SrMnIn₃ in Pm-3m, no. 221 (+2% strain applied along the [001] axis) was studied in HLE16, where its largest spin moment on one atom equals 3.747 μB. Within PBEsol+U, CuV2O6 in P-1 is found to have a largest spin moment on one atom of 0.748 μB. Measurements on it find an ordered moment of 0.7 μB (triclinic, for Cu, 0 K, powder neutron diffraction with NMR extrapolation).